First-principles data

Calculations on the (0001) surface of Sr3RhN3 (P63/m) (10.5 Å film) with DFT-HSE06 (remark: doubtful: it includes the strain energy of another functional's geometry) yield a surface energy of 0.8 J/m².
With PBEsol+SOC, we obtain for P substituting for S in Li4SSe (P4/mmm) (1 in 4) a net spin moment of the cell of 0.991 μB, a largest spin moment on one atom of 0.283 μB and a largest orbital moment on one atom, in size of 0.007 μB.
Calculations on the (101) face of Al1 Na1 Po2 (I4/mcm) (8.0 Å film) with DFT-HSE06 yield a calculated band gap of 1.9 eV.
Calculations on the (110) face of Ru1 Ta1 V2 (F-43m) (4.3 Å film) with r2SCAN+SOC yield a work function of 4.5 eV.
Calculations on the (110) surface of Pb3Se2Te (P2/m) (7.6 Å film) with DFT-r2SCAN yield an ionization potential of 5.0 eV.
With mBEEF, we obtain for substitutional gallium on the silicon site in trivanadium silicide (C2) (1 in 8) (remark: doubtful: it includes the strain energy of another functional's geometry) a substitution energy of 1.2 eV.
Calculations on substitutional bismuth on the silicon site (site 4 of 4) in Co1 Pd3 Si4 (Pm) (1 in 16) with DFT (LDA) yield a density of states within about 0.4 eV of the Fermi level of 0.300 states/eV per atom.
With HISS, we obtain for substitutional bismuth on the iridium site in L10 NbIr (1 in 16) a density of states within about 0.4 eV of the Fermi level of 0.522 states/eV per atom.
Calculations on a neutral indium vacancy in Ag1 Ga9 In2 (P4/mmm) (24-atom cell, from the pure elements) with r2SCAN+D3(BJ)-ATM (remark: doubtful) yield a formation energy of 0.2 eV.
With DFT-r2SCAN, we obtain for C4 Fe3 Lu1 Mn1 Sc1 (C2) a volume of 11 Å³ per atom.
With HLE17, we obtain for ZrAuCuNi3 (R3m) (remark: doubtful: the average over energy may be far from the value at the Fermi level itself, and can even change the other way) a density of states within about 0.4 eV of the Fermi level of 0.477 states/eV per atom.
With BEEF-vdW, we obtain for a neutral titanium vacancy (site 3 of 3) in O5 Sr1 Ti2 (C2) (48-atom cell, from the pure elements) (remark: doubtful: it includes the strain energy of another functional's geometry) a formation energy of 14.2 eV.
Calculations on substitutional indium on the silicon site in Ag2 Be1 S4 Si1 (I-4) (1 in 5) with DFT-r2SCAN yield a substitution energy of 1.3 eV.
With HSE06+D3, we obtain for a sheet of I4 Ti1 Zr1 (Cm) (2 layers) a calculated smallest direct gap of 0.503 eV.
Experiment gives NaNiO2 (C2/m) a volume of 9.98 Å³/atom (diffraction). Calculations on NaNiO2 (Pmmn) with r2SCAN+rVV10 yield a volume of 10 Å³ per atom.
With DFT-PBEsol, we obtain for the (110) surface of Y6AsN2S2 (C2/m) (5.3 Å film) a density of states within about 0.2 eV of the Fermi level of 0.942 states/eV per atom.